{"formula": "EuNi2GeSi", "sg": "I4mm", "xc": "HSE06", "calculated E_g [eV]": 0.00}
{"formula": "Y5SbS4", "sg": "Immm", "xc": "HSE06", "calculated E_g [eV]": 0.00}
{"formula": "BaOsF6", "sg": "R-3", "xc": "HSE06", "calculated E_g [eV]": 2.22}
{"formula": "NaNi3O6 (sodium nickel oxide)", "sg": "C2/m", "xc": "HSE06", "calculated E_g [eV]": 2.37}
{"formula": "cubic double perovskite Sr2ZnMoO6", "xc": "GW (G₀W₀@r2SCAN)", "calculated E_g [eV]": 3.73, "observed": "Sr2ZnMoO6 (I4/m): band gap = 2.7 eV (powder, diffuse reflectance)"}
{"formula": "C13H19N5O3", "sg": "P-1", "xc": "HSE06", "calculated E_g [eV]": 4.71}
{"formula": "suolunite (Ca2Si2O5(OH)2·H2O)", "sg": "Fdd2", "xc": "HSE06", "calculated E_g [eV]": 7.07}
{"formula": "FrCeTe2 (francium cerium telluride)", "sg": "R-3m", "xc": "HSE06", "calculated E_g [eV]": 2.22}